GGA-PBE gives Nb3O8 in Cmmm a density of 4.951 g/cm³, a mean distance to the nearest neighbour of 1.961 Å, a lattice constant a of 6.645 Å, a lattice constant b of 10.55 Å, a lattice constant c of 3.892 Å and a mean distance from Nb to its 6 nearest neighbours of 2.018 Å.
GGA-PBEsol predicts that SnGeSi4 in Imm2 (remark: without LO-TO splitting) has a highest zone-center phonon frequency of 459 cm⁻¹.
r²SCAN gives a (001)-oriented HfSnO4 surface in P21/c (thickness t = 8.0 Å) an ionization potential of 6.8 eV.
GGA-PBEsol predicts that Sr2HfTiO6 in I4/m (remark: doubtful) has a mean electron effective mass of 0.77 electron masses.
r²SCAN gives Be5Zr in P6/mmm a bulk modulus of 129 GPa.
r2SCAN+D3(BJ) predicts that C15b Be5Au has a density of states within about 0.4 eV of the Fermi level of 0.140 states/eV per atom.
GGA-PBEsol predicts that a Cr_{Mn} center in MnPd2 in Pnma (substituted fraction x = 1/8) has a lattice constant a of 5.398 Å, a lattice constant b of 3.922 Å, a lattice constant c of 8.044 Å, a mean distance from the doped site to its 12 nearest neighbours of 2.713 Å and a change in volume per atom of -0.144 %.
r²SCAN predicts that a neutral V_{N} center (next to 4 Mo and 2 W) in WMoN2 in Pmc21 (periodic cell with 32 atoms) has a mean outward shift of the defect site's first shell of neighbours of -0.005 Å and a largest shift of a host atom of 0.069 Å.
GGA-PBEsol predicts that a (111)-oriented Cu3Au-type MnNi3 surface (thickness t = 6.1 Å) has a net magnetic moment of 1.3 μB per atom.
HSE gives a Fe_{Al} center in In2AlGaSSe3 in P3m1 (substituted fraction x = 1/4) (remark: doubtful: the moment doesn't fit the electron count, so bands are partly filled on this k-mesh) a net spin moment of the cell of 3.5 μB and a largest spin moment on one atom of 3.339 μB.
GGA-PBE predicts that Hf2TiC3 in P-3m1 has a lattice constant a of 3.223 Å and a lattice constant c of 7.859 Å.
r²SCAN predicts that a neutral Zn_{Cd} center in CdZn3O4 in P3m1 (periodic cell with 32 atoms) has a calculated widest gap near the Fermi level of 0.747 eV and a calculated gap between filled and empty levels of 0.747 eV. When CdZn3O4 (alloy, P63mc) is measured, the band gap is 2.46 eV (film, near-band-edge luminescence).